{"compound": "Ag3Rh", "space_group": "P63/mmc", "method": "r2SCAN+SOC", "volume per atom [Å3/atom]": 16}
{"compound": "CoNiAl2", "space_group": "P4/mmm", "method": "DFT-HSE06", "volume per atom [Å3/atom]": 11}
{"compound": "Pb5CdS6", "space_group": "P-3m1", "method": "SevenNet-l3i5 (machine-learned potential)", "volume per atom [Å3/atom]": 26}
{"compound": "KAgSe", "space_group": "P4/nmm", "method": "DFT-r2SCAN", "volume per atom [Å3/atom]": 26, "measured": "volume = 25.84 Å³/atom (diffraction)"}
{"compound": "LaIr3Rh2", "space_group": "P6/mmm", "method": "DFT-PBEsol", "volume per atom [Å3/atom]": 17}
{"compound": "TaIr2Cu", "space_group": "I4/mmm", "system": "-0.8% (001) biaxial strain", "method": "BLYP", "volume per atom [Å3/atom]": 15}
{"compound": "Lu3SeP2", "space_group": "Immm", "method": "DFT-PBEsol", "volume per atom [Å3/atom]": 21}
{"compound": "Cu2InAlSe2S2", "space_group": "P1", "method": "PET-MAD-S 1.6 (machine-learned potential)", "volume per atom [Å3/atom]": 21}
{"compound": "LaPtZn", "space_group": "P-6m2", "method": "DFT-PBEsol", "volume per atom [Å3/atom]": 22}
{"compound": "Zr3Zn", "space_group": "Pmmm", "method": "HISS", "volume per atom [Å3/atom]": 21}
{"compound": "BaPtZnIn", "space_group": "R3m", "system": "uniaxial strain ε = +0.75% along [0001]", "method": "DFT (LDA)", "volume per atom [Å3/atom]": 25}
{"compound": "Zr2PdPtCu2In2", "space_group": "P-4m2", "method": "DFT-PBEsol", "volume per atom [Å3/atom]": 17}
{"compound": "Y4Ru3In", "space_group": "P4/mmm", "method": "PET-OMat-S (machine-learned potential)", "volume per atom [Å3/atom]": 21}
{"compound": "CaPd2Sn", "space_group": "R-3m", "method": "PET-MAD-S 1.6 (machine-learned potential)", "volume per atom [Å3/atom]": 22}
{"compound": "Cd4Co", "space_group": "I4/m", "method": "BEEF-vdW", "volume per atom [Å3/atom]": 20}
{"compound": "Zn3CdAl4As4O4", "space_group": "P1", "method": "DFT-HSE06", "volume per atom [Å3/atom]": 17}